MnIr (space group P4/mmm) by DFT-PBEsol (remark: doubtful: the run may have ended in a false, metastable or unconverged electronic or spin state) → volume 12.7 Å³ per atom; vs expt.: volume = 13.53 Å³/atom (diffraction)
rubidium graphite (RbC8) (space group P6/mmm), +2% uniaxial deformation along [0001] by DFT (LDA) → volume 13.2 Å³ per atom
Cd2SbTaAs4 (space group Pmm2) by DFT-PBEsol → volume 27.7 Å³ per atom
Ru2CaSrO6 (space group I-42m), biaxial ε∥ = -1.5%, (100) plane by DFT-PBE → volume 11.9 Å³ per atom
wurtzite GaN (space group P63mc), -2% biaxial strain in the (0001) plane by Stillinger-Weber (force field) → volume 11.2 Å³ per atom; vs expt.: unstrained GaN (P63mc): volume = 11.52 Å³/atom (diffraction)
alpha-pearl ash by PET-MAD-S 1.6 (machine-learned potential) → volume 16.3 Å³ per atom; vs expt.: K2CO3 (P21/c): volume = 15.66 Å³/atom (diffraction)
PZT 50/50 (Pb2ZrTiO6) (space group I4mm) by DFT (LDA) → volume 12.9 Å³ per atom
TlCr2 (space group I4/mmm), +1.5% uniaxial deformation along [001] by SevenNet-0 (machine-learned potential) → volume 16.3 Å³ per atom
Cd2ScKF8 (space group Cm), -0.75% uniaxial deformation along [010] by DFT-PBE → volume 19.5 Å³ per atom
wurtzite cadmium(II) sulfide (space group P6_3mc) by DFT-PBEsol → volume 24.8 Å³ per atom; vs expt.: volume = 25.12 Å³/atom (diffraction)
ZrHfCl8 (space group P-1) by PBE+D3(BJ) → volume 27.4 Å³ per atom
Al2GaBN4 (space group P-6m2), external pressure of 2 GPa by MACE-MPA-0+D3(BJ) (machine-learned potential) (remark: doubtful: it relaxed to a cell whose proportions differ from the given one's by over 8%) → volume 10.5 Å³ per atom
Cs2LiGaI6 (space group P4/mmm) by PET-MAD-S 1.6 (machine-learned potential) → volume 39.9 Å³ per atom
rhombohedral sodium hexafluoroarsenate by DFT-PBE (remark: doubtful) → volume 13.9 Å³ per atom
CdNSe3 (space group C2/m) by DFT (LDA) → volume 20.8 Å³ per atom
Ag5MgP (space group P4/mmm) by PET-OMat-S (machine-learned potential) → volume 18.5 Å³ per atom